At the PBEsol level, Ni3 S1 Se1 Tl2 in No. 160 (at the lattice parameters of Pd3Tl2SeS) shows a bulk modulus B of 23 GPa.
At the PBEsol level, Co4 Mo1 Pt1 in No. 216 (biaxially strained by +3% in the (001) plane) (remark: doubtful) shows a magnetocrystalline anisotropy energy (positive for an easy axis) of -0.082 meV per atom and an E_MCA/V (easy axis positive) of -1.101 MJ/m³.
According to r2SCAN, coesite (SiO2) (-2.4% [001] uniaxial strain) has a conduction-band effective mass of 0.47 m_e. In experiments on SiO2 (amorphous), the electron mass is 0.5 m_e (film, tunnelling effective mass, thermally grown thin oxide, Fowler-Nordheim tunnelling).
According to MACE-MPA-0+D3(BJ) (machine-learned potential), Na2 Se2 Sr1 in No. 164 has a bulk modulus B of 36 GPa.
According to LDA, Mg4 S1 Te3 in No. 160 has an average volume per atom of 30.1 A^3/atom.
According to r2SCAN+D3(BJ), C4H6P10 in No. 14 has an average volume per atom of 15.2 A^3/atom.
According to r2SCAN, Nb2 O6 Sr1 in No. 162 (remark: doubtful) has a direction-averaged hole mass mh (harmonic mean) of 3.635 m_e.
According to r2SCAN, Co1 Fe2 Pd1 in No. 187 (at the lattice parameters of Fe2CoNi) has a theoretical bandgap of 0.00 eV.
At the BEEF-vdW level, Ag2CuSbTe4 in I-42m shows a density of electronic states g(E) within roughly 0.2 eV on either side of the Fermi level of 0.512 states/eV per atom.
According to r2SCAN, CaBe2Ge2-type LaPt2Ge2 has an average volume per atom of 19.5 A^3/atom.
According to PET-OMat-S (machine-learned potential), Co2 Pu1 in No. 227 has an average volume per atom of 13.6 A^3/atom. When it is measured, the volume is 14.55 Å³/atom (diffraction).
At the r2SCAN+rVV10 level, Ni2CuSn in Fm-3m (+1.5% shear strain between [110] and [001]) shows a density of electronic states g(E) within roughly 0.2 eV on either side of the Fermi level of 0.514 states/eV per atom, a ⟨vF⟩ of 6.502 10⁵ m/s, a strain energy of 0.905 meV per atom and a shear stress σs of 1.524 GPa.
At the PBEsol level, Ba2YFe3O8 in P4/mmm (-2.25% biaxial strain in the (100) plane, other dimensions held) (remark: doubtful) shows a strain energy of 13.75 meV per atom and a mean biaxial stress (tension positive) of -7.841 GPa.
At the PBEsol level, Ge3 Sc1 in No. 194 (remark: doubtful) shows a density of electronic states g(E) within roughly 0.2 eV on either side of the Fermi level of 0.531 states/eV per atom.
At the PBEsol level, Pb3 Ti5 in No. 65 (remark: doubtful: the average over energy may be far from the value at the Fermi level itself, and can even change the other way) shows a density of electronic states g(E) within roughly 0.2 eV on either side of the Fermi level of 1.165 states/eV per atom.
At the PET-MAD-S 1.6 (machine-learned potential) level, Ge3 Se4 Sn1 in No. 47 shows a formation energy per atom of -0.19 eV/atom.
At the M05 level, O11 Ta2 Y4 in No. 2 shows a theoretical minimum vertical band gap of 6.564 eV.
According to PBEsol+DMFT, SrNi2Ge2 in I4/mmm has a theoretical bandgap of 0.00 eV. In the lab, it shows a band gap of 0 eV (ThCr2Si2 type, a metal, no gap).
According to PBEsol, In1 Pt2 in No. 194 (under 10 GPa pressure) has an average volume per atom of 15.9 A^3/atom.
At the PBEsol level, hexagonal beta-CuCNS shows a formation energy per atom of 0.14 eV/atom.
At the Stillinger-Weber (force field) level, Cd5 S1 Te5 Zn1 in No. 156 shows an average volume per atom of 31.3 A^3/atom.
At the r2SCAN level, Co1 Ta1 in No. 221 (remark: not the ground state) shows an average volume per atom of 14.5 A^3/atom.
At the r2SCAN level, Ag1 Cl6 Mn1 Sn1 Tl1 in No. 146 shows a D_calc of 4.340 g/cm^3, an average distance from each atom to its closest neighbor of 2.626 angstrom, a cell parameter a of 7.206 angstrom, a unit cell dimension c of 17.83 angstrom and a mean radius of the first coordination shell around the chlorine site of 2.794 angstrom.
At the PBEsol level, Co2 Ge1 in No. 189 shows an average volume per atom of 11.3 A^3/atom.
At the PBEsol level, 21R-SiC in No. 160 (strained +2.25% in shear between [1-100] and [0001]) shows a direction-averaged hole mass mh (harmonic mean) of 0.620 m_e, a strain energy of 2.625 meV per atom and a shear stress σs of 3.611 GPa. When unstrained SiC (phase not stated) is measured, the hole mass is 1 m_e (mean value).
At the HSE12+SOC level, WSnSe4 in Cm shows a density of electronic states g(E) within roughly 0.2 eV on either side of the Fermi level of 0.254 states/eV per atom.
At the LDA level, TiPt2Ni in I4/mmm shows a density of electronic states g(E) within roughly 0.4 eV on either side of the Fermi level of 0.769 states/eV per atom.
According to HSE06, Co1 Cu1 Ni1 W1 in No. 216 has a spin polarization around the Fermi energy of 67.38 %.
According to r2SCAN, As1 Cs1 Cu1 in No. 12 (biaxially strained by -1.5% in the (100) plane) has a cell parameter a of 14.19 angstrom, a b lattice parameter of 4.106 angstrom, a unit cell dimension c of 6.645 angstrom, a D_calc of 4.874 g/cm^3 and a lattice strain Δd/d0 of the (100) planes of 1.153 %.
According to PBEsol, As2 Au1 Cu1 Sr4 in No. 107 has an E_rel (reference: P4/mmm ordering, 100% unlike pairs) of 56.12 meV per atom.
At the r2SCAN level, Ge1 Pt6 Si2 in No. 69 (biaxially strained by +1.6% in the (001) plane) shows an average volume per atom of 16.2 A^3/atom.
According to r2SCAN, Al3 Ni1 Y3 Zn2 in No. 189 (+2% [0001] uniaxial strain) (remark: doubtful) has a strain energy of 0.922 meV per atom.